At the PBE+D4 level, AuLi$_{2}$AsTe$_{4}$ (space group P-42m, No. 111) shows a volume of 29.4 Å³/atom.

At the PET-OMat-S (machine-learned potential) level, Zn$_{2}$Re$_{2}$O$_{7}$ (space group Fd-3m, No. 227) shows a volume of 11.9 Å³/atom.

According to PET-OMat-S (machine-learned potential), Ni$_{3}$Pd$_{3}$InSn (space group Pmm2, No. 25) has a volume of 16.1 Å³/atom.

At the PET-MAD-S 1.6 (machine-learned potential) level, rock-salt TiN shows a bulk modulus of 252 GPa. Experiment gives it a bulk modulus of 318 GPa (rock-salt).

According to DFT-PBE, BiFeO$_{3}$ (space group R3m, No. 160) has a formation energy of -1.21 eV/atom.

According to r2SCAN+rVV10, W$_{2}$Mo$_{2}$Se$_{7}$Te (space group Cm, No. 8) has a hole mass (harmonic mean over directions) of 0.979 m_e.

According to MACE-MPA-0 (machine-learned potential), Fe3Co2Ni (space group P4/mmm) (-0.5% biaxial strain in the (100) plane) has a volume of 11.7 Å³/atom.

According to hybrid DFT (HSE06), NbZrCrN$_{3}$ (space group P3m1, No. 156) has a calculated band gap of 0.00 eV.

At the rev-vdW-DF2 level, W2Mo2Se3Te5 (space group P3m1) (-0.8% biaxial strain in the (0001) plane) shows a strain normal to the (0001) plane of 0.392 %.

At the DFT-PBEsol level, B20 CoSi (space group P213) shows a shear modulus (Hill average) of 128.3 GPa, a Young's modulus (Hill average) of 327.2 GPa, an elastic constant C11 of 408.1 GPa, an elastic constant C12 of 159.1 GPa and an elastic constant C44 of 131.0 GPa. In experiments on CoSi (P213), the C11 is 345.3 GPa (single crystal, 300 K), the C12 is 131.3 GPa (single crystal, 300 K) and the C44 is 118.5 GPa (single crystal, 6.5 K, sound velocities).

At the DFT (LDA) level, MnFe3 (space group P4/mmm) (+2% biaxial strain in the (110) plane, other dimensions held) shows a magnetic moment of 1.85 μB/atom.

According to DFT (LDA), BaAuTeF (space group P4/nmm) has a lowest optical phonon at the zone centre (negative if imaginary) of -39.72 cm⁻¹.